Computed values

We ran SevenNet-0 (machine-learned potential) on trigonal Cd2STe (P3m1) and found that its atomic volume is 31.1 Å³ per atom. When monoclinic PdSi2Ti (P21/m) is calculated with DFT-PBEsol, the atomic volume is 14.7 Å³ per atom. We ran SevenNet-l3i5+D3(BJ) (machine-learned potential) on RbK2B2Ta3O12 (Amm2) and found that its atomic volume is 13.4 Å³ per atom. We ran PET-MAD-S 1.6 (machine-learned potential) on RbAlF4 (P4/mbm) and found that its atomic volume is 13.7 Å³ per atom. As measured, RbAlF4 (P4/mbm) has a volume of 13.84 Å³/atom (diffraction). We ran DFT-PBE on monoclinic Al2As2GaP (Cm) and found that its atomic volume is 22.6 Å³ per atom. When tetragonal CN4Nb4 (I4/m) is calculated with PET-OMAD-S (machine-learned potential), the atomic volume is 11.3 Å³ per atom. When WMoO4 (Cmmm) is calculated with DFT-PBEsol, the atomic volume is 10.9 Å³ per atom. When trigonal As4GaIn3 (P3m1) is calculated with DFT-r2SCAN, the atomic volume is 27.1 Å³ per atom. When Zn2STe (P-4m2) is calculated with Stillinger-Weber (force field), the atomic volume is 24.2 Å³ per atom. We ran DFT (LDA) on pyrite-type palladium diselenide and found that its atomic volume is 18.9 Å³ per atom. In the lab, PdSe2 (Pbca) shows a volume of 21.20 Å³/atom (diffraction). When orthorhombic InN4Sc2Y (Pmm2) is calculated with PET-MAD-S 1.6 (machine-learned potential), the atomic volume is 12.5 Å³ per atom. We ran PET-OMAD-S (machine-learned potential) on rocksalt yttrium monoantimonide (Fm-3m) and found that its atomic volume is 28.6 Å³ per atom. Experimentally, it has a volume of 29.28 Å³/atom (diffraction). When trigonal SSeZr (P3m1) is calculated with PBE+D3(BJ), the atomic volume is 23.1 Å³ per atom. We ran DFT-PBEsol on rhombohedral AlInMgO4 (R3m) and found that its atomic volume is 11.2 Å³ per atom. When Fe5Co2MnPtNi (Pm) is calculated with DFT-PBEsol, the atomic volume is 11.5 Å³ per atom. We ran DFT-PBE on monoclinic Ga3Sn (Cm) and found that its atomic volume is 23.1 Å³ per atom. When zincblende GeSi is calculated with AM05, the atomic volume is 21.6 Å³ per atom. We ran r²SCAN+D4 on villiaumite (sodium fluoride) and found that its atomic volume is 12.1 Å³ per atom. As measured, NaF (Fm-3m) has a volume of 12.49 Å³/atom (341 K, diffraction). When In2Al2S5O (C2) is calculated with r²SCAN+D3(BJ), the atomic volume is 17.7 Å³ per atom. We ran AM05 on Al5AsSb4 (Cm) and found that its atomic volume is 28.2 Å³ per atom. We ran DFT (LDA) on Li4Zn4AsP3 (P-43m) and found that its atomic volume is 15.0 Å³ per atom. We ran DFT-PBE on monoclinic CaO6PbSnSr (Cm) and found that its atomic volume is 14.2 Å³ per atom. We ran SevenNet-l3i5 (machine-learned potential) on monoclinic GeO4Si (C2) and found that its atomic volume is 17.3 Å³ per atom. When cubic In4P3Sb (P-43m) is calculated with MACE-MPA-0 (machine-learned potential), the atomic volume is 28.9 Å³ per atom.